1. FeCo$_{2}$Pd$_{3}$ in Cm, No. 8: GGA-PBEsol largest local magnetic moment (spin contribution) 2.861 Bohr magnetons, FeCo$_{5}$–FePd$_{5}$ mixing energy (Cm endmembers as reference) 54.97 meV/atom
2. pre-perovskite lead titanate, vanadium replacing Ti, 25% V doping: GGA-PBE (remark: doubtful) largest local magnetic moment (spin contribution) 0.664 Bohr magnetons
3. CdCl2-type nickel chloride in R$\bar{3}$m, No. 166: DFT-LDA largest local magnetic moment (spin contribution) 1.389 Bohr magnetons [experiment: ordered moment = 2.11 μB (CdCl2 type, for Ni)]
4. tetragonal BaTiO3 in P4mm, neutral Ti interstitial, under -1% of biaxial strain in the (001) plane, 40-atom cell: GGA-PBE largest local magnetic moment (spin contribution) 0.773 Bohr magnetons
5. SnGeHf$_{2}$O$_{8}$ in Cmm2, No. 35, V$_{Hf}^{×}$ defect (site 2 of 2), supercell size: 24 atoms: GGA-PBE largest local magnetic moment (spin contribution) 0.457 Bohr magnetons
6. GaInO$_{3}$ in R3, No. 146, Zn$_{In}$ defect (3-fold site), 12.5% Zn doping: GGA-PBEsol largest local magnetic moment (spin contribution) 0.094 Bohr magnetons
7. MnS in R-3m: r²SCAN+rVV10 largest local magnetic moment (spin contribution) 4.268 Bohr magnetons [experiment: MnS (α, Fm-3m): ordered moment = 5 μB (for Mn, 4.2 K)]
8. hexagonal-diamond germanium in P6$_{3}$/mmc, No. 194, Ge$_{i}^{×}$ defect, supercell size: 48 atoms: r²SCANh largest local magnetic moment (spin contribution) 0.035 Bohr magnetons
9. La$_{3}$TiAl$_{2}$O$_{9}$ in P$\bar{3}$m1, No. 164: GGA-PBE largest local magnetic moment (spin contribution) 0.632 Bohr magnetons, LaAlO$_{3}$–LaTiO$_{3}$ mixing energy (Pm$\bar{3}$m endmembers as reference) 30.00 meV/atom
10. Li$_{2}$VAlO$_{4}$ in Pmmn, No. 59: r²SCAN+D3(BJ)-ATM largest local magnetic moment (spin contribution) 1.448 Bohr magnetons
11. AgP$_{2}$VSe$_{6}$ in C2, No. 5, two-dimensional structure, 2 ML: rev-vdW-DF2 largest local magnetic moment (spin contribution) 1.827 Bohr magnetons
12. Li$_{2}$MgMn$_{3}$O$_{8}$ in R$\bar{3}$m, No. 166: r²SCAN largest local magnetic moment (spin contribution) 2.905 Bohr magnetons [experiment: Li2MgMn3O8 (cation-ordered cubic spinel, P4332): ordered moment = 3 μB (powder, for Mn, 1.8 K, SQUID magnetisation isotherm up to 7 T)]
13. MgCoGeO$_{4}$ in Imma, No. 74: GGA-PBE largest local magnetic moment (spin contribution) 2.662 Bohr magnetons
14. ordered Si$_{0.5}$Ge$_{2.5}$N$_{4}$ in I$\bar{4}$, No. 82, V$_{Ge}^{×}$ defect (site 1 of 2), supercell size: 28 atoms: GGA-PBEsol (remark: doubtful) largest local magnetic moment (spin contribution) 0.258 Bohr magnetons
15. Co$_{4}$Ni$_{3}$PtB$_{4}$ in Amm2, No. 38: GGA-PBEsol largest local magnetic moment (spin contribution) 0.904 Bohr magnetons, CoNiB–CoPtB mixing energy (Fmmm endmembers as reference) -13.76 meV/atom
16. (110) europium monoxide surface in Fm$\bar{3}$m, No. 225, 8.8-Å-thick slab: GGA-PBEsol largest local magnetic moment (spin contribution) 6.588 Bohr magnetons
17. Ba$_{2}$TiSnO$_{6}$ in Fm$\bar{3}$m, No. 225, V$_{Ba}^{×}$ defect, supercell size: 30 atoms: r²SCAN largest local magnetic moment (spin contribution) 0.141 Bohr magnetons
18. thortveitite-type indium germanate, N$_{O}$ defect (site 2 of 3), 7.14% N doping: GGA-PBE (remark: doubtful) largest local magnetic moment (spin contribution) 0.301 Bohr magnetons
19. SrNiO2 in Cmcm, (001) surface, 7.4 Å film: HSE largest local magnetic moment (spin contribution) 1.607 Bohr magnetons
20. (100) CaCoNiAs$_{2}$ surface in I$\bar{4}$m2, No. 119, 8.0-Å-thick slab: GGA-PBEsol (remark: doubtful) largest local magnetic moment (spin contribution) 0.293 Bohr magnetons
21. NaNdS$_{2}$ in R$\bar{3}$m, No. 166: WC largest local magnetic moment (spin contribution) 3.066 Bohr magnetons
22. α-germanium nitride, C$_{N}$ defect (site 3 of 4), substitution level 1/16: r²SCAN+rVV10 largest local magnetic moment (spin contribution) 0.421 Bohr magnetons
23. chromia in R$\bar{3}$c, No. 167: GGA-PBEsol largest local magnetic moment (spin contribution) 2.109 Bohr magnetons [experiment: ordered moment = 2.8 μB (corundum, for Cr, neutron diffraction)]
24. β-manganese dioxide in P4$_{2}$/mnm, No. 136: GGA-PBEsol (remark: not the ground state) largest local magnetic moment (spin contribution) 2.694 Bohr magnetons [experiment: ordered moment = 2.34 μB (rutile, for Mn, neutron scattering)]
25. (110) CoRu surface in P4/mmm, No. 123, 3.6-Å-thick slab: GGA-PBEsol (remark: doubtful) largest local magnetic moment (spin contribution) 1.048 Bohr magnetons
26. CsCrS$_{2}$ in R$\bar{3}$m, No. 166: RPBE largest local magnetic moment (spin contribution) 3.060 Bohr magnetons
27. MnZnOTe in P3m1, (11-20) surface, 7.8 Å film: LDA+U largest local magnetic moment (spin contribution) 4.489 Bohr magnetons
28. ordered W$_{0.5}$Mo$_{0.5}$O$_{3}$ in P4/n, No. 85, V$_{Mo}^{×}$ defect, supercell size: 32 atoms: r²SCAN (remark: doubtful) largest local magnetic moment (spin contribution) 1.430 Bohr magnetons
29. CrN in I4/mmm: AM05 largest local magnetic moment (spin contribution) 2.075 Bohr magnetons [experiment: CrN (orthorhombic antiferromagnetic, Pnma): ordered moment = 2.36 μB (for Cr, neutron diffraction)]
30. (100) tetragonal molybdenum dioxide surface, 6.9-Å-thick slab: GGA-PBEsol (remark: doubtful) largest local magnetic moment (spin contribution) 0.505 Bohr magnetons
31. Pr2TiAlO6 in R-3: DFT-LDA largest local magnetic moment (spin contribution) 2.176 Bohr magnetons
32. CuCr4AlTe8 in I-4m2: GGA-PBE largest local magnetic moment (spin contribution) 2.977 Bohr magnetons